When Ca10(O2)(PO4)6 [P-3] is calculated with DFT-HSE06, the average volume per atom is 12.4 Å3/atom.
We ran DFT-HSE06 on AlP (aluminum phosphide) [Pbca, no. 61] and found that its calculated energy gap is 2.73 eV. When AlP (F-43m) is measured, the band gap is 2.52 eV (0 K, indirect).
When the Tl2Ag5In5S12O48 (110) surface [P2/m, no. 10] is calculated with DFT-r2SCAN, the surface energy per unit area is 1.19 J/m2.
When IrGaGe [F-43m] is calculated with DFT-r2SCAN, the E_f is -0.30 eV atom⁻¹.
We ran PBE0 on K2CsB6O10Br [Cm, no. 8] and found that its calculated energy gap is 7.20 eV.
We ran r2SCAN+rVV10 on Ba3Ir4Ge16 (barium iridium germanide) [I4/mmm, no. 139] and found that its shear modulus is 31 GPa and its Young's modulus is 83 GPa.
When ZrAcO2N [Pnma, no. 62] is calculated with DFT-r2SCAN, the compression modulus is 178 GPa.
We ran DFT-r2SCAN on K4Nb9O16 (potassium niobium oxide) [Fmm2, no. 42] and found that its crystal density is 5.24 g/cm^3, its energy above the convex hull of competing phases is 29 meV/atom, its E_coh is 6.19 eV atom⁻¹ and its electronic density of states at the Fermi level N(EF) is 0.17 per eV per atom.
We ran DFT-HSE06 on Ba2Cu [P63/mmc] and found that its calculated energy gap is 0.00 eV.
We ran r2SCAN+rVV10 on Sr2FeHfO6 (strontium iron hafnium oxide) [C2/m, no. 12] and found that its average volume per atom is 12.4 Å3/atom.
We ran the RPA on formation and cohesion (on r2SCAN's orbitals) on B2 NiMn [Pm-3m, no. 221] (remark: from α-Mn) and found that its formation energy in the random phase approximation is -0.19 eV atom⁻¹.
We ran HSE06+D3 on InO2H [Pmn21, no. 31] and found that its average volume per atom is 9.8 Å3/atom. In experiments on it, the volume is 9.80 Å³/atom (diffraction).
When Li2BeO2 (lithium beryllium oxide) [Ibam, no. 72] is calculated with DFT-r2SCAN, the net magnetic moment μ is 0.00 μB/atom.
We ran r2SCAN+rVV10 on Ga2ThI6 [P21/c] and found that its average volume per atom is 40.4 Å3/atom.
We ran DFT-r2SCAN on the hydrogen interstitial in W4Mo4Re3Si22 (tungsten molybdenum rhenium silicide) [C2/m, no. 12] and found that its partial atomic volume of a single added H atom is 3.6 Å^3.
When δ-SrSiO3 is calculated with DFT-r2SCAN, the crystal density is 3.84 g/cm^3, the energy above the convex hull of competing phases is 16 meV/atom and the E_coh is 6.25 eV atom⁻¹. Experiment gives SrSiO3 (monoclinic, C2/c) a density of 3.65 g/cm³.
We ran r2SCANh on Sr23SnW7MoO48 [P-1] and found that its average volume per atom is 14.6 Å3/atom.
We ran DFT-r2SCAN on BeIn2O4 (beryllium indium oxide) [Pnma, no. 62] and found that its shear modulus is 63.9 GPa and its Young's modulus is 170 GPa.
We ran r2SCAN+rVV10 on ThBaSbS [P4/nmm, no. 129] and found that its shear modulus is 31 GPa and its Young's modulus is 81 GPa.
When InBe2AsTe2 [Cc, no. 9] is calculated with r2SCAN+rVV10, the E_f is -0.41 eV atom⁻¹.
We ran HSE06+D3 on Li2CdSnS4 (lithium cadmium tin sulfide) [C2/m, no. 12] and found that its net magnetic moment μ is 0.00 μB/atom.
We ran DFT-r2SCAN on Y13BaK12SbS25 [P1, no. 1] and found that its average volume per atom is 26.3 Å3/atom.
When CsSbN2 [Pbca, no. 61] is calculated with r2SCAN+rVV10, the shear modulus is 31 GPa and the Young's modulus is 82 GPa.
We ran DFT-r2SCAN on Ac4Be3O9 (actinium beryllium oxide) [P21, no. 4] and found that its energy above the convex hull of competing phases is 32 meV/atom.